[LDA] C5H4N2O2 in P21/m, No. 11: theoretical E_gap = 2.63 eV
[HSE] hafnium oxide (HfO2) in P42/nmc, No. 137: average volume per atom = 10.9 Å³ per atom; vs measured: HfO2 (P21/c): volume 11.53 Å³/atom (diffraction)